Task: estimate the optB88-vdW result for K2Sr3La2O7 (space group Immm) (-1.2% uniaxial strain along [100]).
Answer: volume 18 Å³ per atom

Task: estimate the LAK result for MnPtNi₂ (space group C2/m).
Answer: volume 13 Å³ per atom

Q: What does LDA give for WMoSSe₃ (space group P3m1)?
A: The volume is 19 Å³ per atom.

Experiment gives Ge (Fd-3m) a volume of 22.64 Å³/atom (298 K, diffraction).
Task: estimate the LDA result for diamond-cubic Ge (space group Fd-3m).
Answer: volume 22 Å³ per atom

Q: What does PBEsol give for Ag₂CuSn (space group Pm) (+1.2% biaxial strain in the (001) plane)?
A: The volume is 17 Å³ per atom.

When unstrained Nb3Ge (Pm-3n) is measured, the volume is 17.25 Å³/atom (diffraction).
Q: What does PET-OMat-S (machine-learned potential) give for A15 Nb3Ge (space group Pm-3n) (+2% biaxial strain in the (110) plane)?
A: The volume is 18 Å³ per atom.

Task: estimate the PBE+U result for Fe₂Tl₂F₇ (space group Imma).
Answer: volume 16 Å³ per atom

Task: estimate the PBE result for AgIn (space group P4/mmm) (-1% biaxial strain in the (100) plane).
Answer: volume 21 Å³ per atom

Task: estimate the r2SCAN result for BaSrZrTiO₆ (space group Pmm2).
Answer: volume 14 Å³ per atom

When AgGaO2 (Pna21) is measured, the volume is 13.59 Å³/atom (293 K, diffraction).
Task: estimate the PET-OMAD-S (machine-learned potential) result for 2H-AgGaO2 (space group P63/mmc).
Answer: volume 12 Å³ per atom

Task: estimate the PET-OMat-S (machine-learned potential) result for Pb₂AlNbO₆ (space group P4/mmm).
Answer: volume 13 Å³ per atom

Task: estimate the MS2 result for Zn2SeTe (space group R3m).
Answer: volume 25 Å³ per atom

Q: What does PET-MAD-S 1.6 (machine-learned potential) give for SnSi₅Ge₆ (space group C2) (-2% biaxial strain in the (010) plane)?
A: The volume is 22 Å³ per atom.

Q: What does vdW-DF-cx give for AuCuSn₈ (space group C222)?
A: The volume is 25 Å³ per atom.

Q: What does SevenNet-l3i5 (machine-learned potential) give for WFe2B3 (space group Amm2)?
A: The volume is 9 Å³ per atom.

Q: What does rev-vdW-DF2 give for Mo4SeTe7 (space group P3m1)?
A: The volume is 25 Å³ per atom.

As measured, HfPtSn (F-43m) has a volume of 20.94 Å³/atom (diffraction).
Task: estimate the r2SCAN result for half-Heusler HfPtSn.
Answer: volume 21 Å³ per atom

Task: estimate the SevenNet-0 (machine-learned potential) result for TiNbO₄ (space group I4̄m2).
Answer: volume 13 Å³ per atom

Task: estimate the PBEsol result for Si5C3 (space group Pm) (at 3 GPa).
Answer: volume 11 Å³ per atom

Q: What does vdW-DF-cx give for ordered Ge₀.₅Si₀.₅O₂ (space group C2) (at 4 GPa)?
A: The volume is 13 Å³ per atom.

Task: estimate the PBE result for AlNbO4 (space group P21).
Answer: volume 12 Å³ per atom

Task: estimate the PBEsol result for Ca₂Zn₃O₅ (space group Immm).
Answer: volume 12 Å³ per atom

Q: What does PW91 give for NbW₂C₃ (space group P6₃/mmc)?
A: The volume is 12 Å³ per atom.

Q: What does PBE+D3(BJ) give for Al₃B₃N₄P₂ (space group Amm2)?
A: The volume is 14 Å³ per atom.